Sc3AlN4 in Pm, monoclinic, +2% strain applied along the [100] axis by DFT-LDA -> calculated band gap 1.20 eV
GaB3N2P2 in Imm2, orthorhombic, +0.8% (010) biaxial strain by PBE+D3(BJ) -> a 3.025 angstrom, cell length b 14.73 angstrom, c 5.133 angstrom, density 2.789 g cm⁻³, avg. NN distance rNN 1.710 angstrom, shortest N–neighbor distance in the first coordination shell 1.435 angstrom
Pb2AlTaO6 in P4/mmm by DFT (PBEsol) (remark: doubtful) -> effective mass of electrons 0.41 m_0
tetragonal ZrOS, +3% [110] uniaxial strain, lateral dimensions fixed by MACE-MPA-0 (machine-learned potential) -> E_strain 9.270 meV atom⁻¹, tension-positive uniaxial stress 6.766 GPa
NbO2 in Fm-3m, cubic by DFT (PBE) (remark: doubtful: it includes the strain energy of another functional's geometry) -> total-energy difference E − E_C2/m 238.0 meV atom⁻¹
wurtzite AlN by r2SCAN+D3(BJ) (remark: without LO-TO splitting) -> highest-frequency Γ mode without LO–TO splitting 747 1/cm; vs experimental value: AlN (F-43m): highest zone-centre phonon = 646 cm⁻¹ (film, infrared spectroscopic ellipsometry)
BaLaGaO4 in I4mm, tetragonal, +3% [001] uniaxial strain, lateral dimensions fixed by DFT (PBE) (remark: doubtful) -> shortest O–neighbor distance in the first coordination shell 1.960 angstrom, longest O–X distance (X = first-shell neighbor) 2.693 angstrom
Ca2OF2 in Cmmm, at 4.5 GPa by r2SCAN meta-GGA (remark: doubtful) -> harmonic average of the effective mass of holes over crystal directions 2.578 m_0
InGaSbAs in Cm, monoclinic by DFT (PBEsol) -> formation energy -0.12 eV per atom
W2Ti2SSe7 in Pm, monoclinic by PBE+D3(BJ) -> density 7.209 g cm⁻³, avg. NN distance rNN 2.508 angstrom, a 5.772 angstrom, cell length b 3.334 angstrom, c 12.55 angstrom, β (conventional cell) 90.02 °
TaMo in Cmmm, orthorhombic, -0.8% (001) biaxial strain by EAM (force field) -> E_strain 2.553 meV atom⁻¹, direction-averaged in-plane stress σip (positive for tension) -3.120 GPa
Sc4InN5 in C2/m, monoclinic by PET-MAD-S 1.6 (machine-learned potential) (remark: without LO-TO splitting) -> highest-frequency Γ mode without LO–TO splitting 599 1/cm